{"compound": "Pb₂SrS₃", "space_group": "P3̄m1", "method": "WC", "minimum optical phonon frequency ω_min at the Γ point (imaginary modes negative) [cm^-1]": 50.69}
{"compound": "Mo₂Ge₃", "space_group": "I4/mmm", "method": "HSE", "minimum optical phonon frequency ω_min at the Γ point (imaginary modes negative) [cm^-1]": 114.9}
{"compound": "Cu₂HgSnTe₄", "space_group": "I4̄2m", "method": "r²SCAN", "minimum optical phonon frequency ω_min at the Γ point (imaginary modes negative) [cm^-1]": 36.21, "lattice contribution to the c-axis thermal conductivity at 300 K [W/mK]": 2.099, "measured": "thermal conductivity = 1.1 W/(m K) (295 K, less the electrons' part, lattice part)"}
{"compound": "ThSi2-type yttrium disilicide", "space_group": "I4₁/amd", "system": "ε_biax = +1.5% in the (110) plane", "method": "HSE", "minimum optical phonon frequency ω_min at the Γ point (imaginary modes negative) [cm^-1]": 94.48}
{"compound": "As₄O₂S₂TeSe", "space_group": "Cm", "method": "HSE06+D3(BJ)", "minimum optical phonon frequency ω_min at the Γ point (imaginary modes negative) [cm^-1]": -212.5}
{"compound": "Ga4In2As5Sb", "space_group": "P3m1", "method": "PET-MAD-S 1.6 (machine-learned potential)", "remark": "metallic, and in good metals electrons carry most of the heat; the lattice part leaves out scattering by electrons, so may be too high", "minimum optical phonon frequency ω_min at the Γ point (imaginary modes negative) [cm^-1]": 27.19, "lattice thermal conductivity (κ_xx + κ_yy + κ_zz)/3 at 300 K [W/mK]": 9.588, "κ_lat ⊥ c at 300 K [W/mK]": 11.67, "lattice contribution to the c-axis thermal conductivity at 300 K [W/mK]": 5.430, "isotropic average of the lattice thermal conductivity tensor at 300 K in the absence of isotopic disorder [W/mK]": 9.716}
{"compound": "Tl₂HSI", "space_group": "P4mm", "method": "r²SCAN", "minimum optical phonon frequency ω_min at the Γ point (imaginary modes negative) [cm^-1]": -49.50, "average high-frequency dielectric constant": 5.786, "long-wavelength refractive index n_∞ averaged over polarisation directions": 2.405}
{"compound": "KPtO₆I", "space_group": "P312", "method": "r2SCAN+D3(BJ)-ATM", "minimum optical phonon frequency ω_min at the Γ point (imaginary modes negative) [cm^-1]": 113.6, "average high-frequency dielectric constant": 3.810, "long-wavelength refractive index n_∞ averaged over polarisation directions": 1.952, "signed birefringence (n_ε − n_ω)": -0.558}
{"compound": "Cd₃Hg₂SeTe₄", "space_group": "R3m", "system": "ε_biax = -1.6% in the (101̄0) plane", "method": "r²SCAN", "minimum optical phonon frequency ω_min at the Γ point (imaginary modes negative) [cm^-1]": 15.23}
{"compound": "ZrAgIn₂", "space_group": "P4/mmm", "method": "GGA-PBEsol", "minimum optical phonon frequency ω_min at the Γ point (imaginary modes negative) [cm^-1]": 89.28}
{"compound": "SrGa₂S₂Se₂", "space_group": "Cccm", "method": "GGA-PBEsol", "minimum optical phonon frequency ω_min at the Γ point (imaginary modes negative) [cm^-1]": 51.23, "average high-frequency dielectric constant": 6.113, "lattice thermal conductivity (κ_xx + κ_yy + κ_zz)/3 at 300 K [W/mK]": 2.671, "isotropic average of the lattice thermal conductivity tensor at 300 K in the absence of isotopic disorder [W/mK]": 2.705, "long-wavelength refractive index n_∞ averaged over polarisation directions": 2.472}
{"compound": "ScTlS₂", "space_group": "R3̄m", "method": "PET-MAD-S 1.6 (machine-learned potential)", "minimum optical phonon frequency ω_min at the Γ point (imaginary modes negative) [cm^-1]": 47.22, "lattice thermal conductivity (κ_xx + κ_yy + κ_zz)/3 at 300 K [W/mK]": 2.141, "κ_lat ⊥ c at 300 K [W/mK]": 2.842, "lattice contribution to the c-axis thermal conductivity at 300 K [W/mK]": 0.738, "isotropic average of the lattice thermal conductivity tensor at 300 K in the absence of isotopic disorder [W/mK]": 2.148}
{"compound": "molybdenum trifluoride", "space_group": "R3̄c", "method": "GGA-PBEsol", "remark": "not the ground state", "minimum optical phonon frequency ω_min at the Γ point (imaginary modes negative) [cm^-1]": 115.7}
{"compound": "Mg2CdZnO4", "space_group": "P-42m", "method": "GGA-PBEsol", "minimum optical phonon frequency ω_min at the Γ point (imaginary modes negative) [cm^-1]": 106.3, "average high-frequency dielectric constant": 4.178, "long-wavelength refractive index n_∞ averaged over polarisation directions": 2.044}
{"compound": "BeCd₄S₂Se₃", "space_group": "R3m", "method": "PET-OMat-S (machine-learned potential)", "minimum optical phonon frequency ω_min at the Γ point (imaginary modes negative) [cm^-1]": 25.24}
{"compound": "BaSrCdB₂O₆", "space_group": "Cm", "method": "r²SCAN", "minimum optical phonon frequency ω_min at the Γ point (imaginary modes negative) [cm^-1]": 89.55, "average high-frequency dielectric constant": 3.279, "long-wavelength refractive index n_∞ averaged over polarisation directions": 1.811}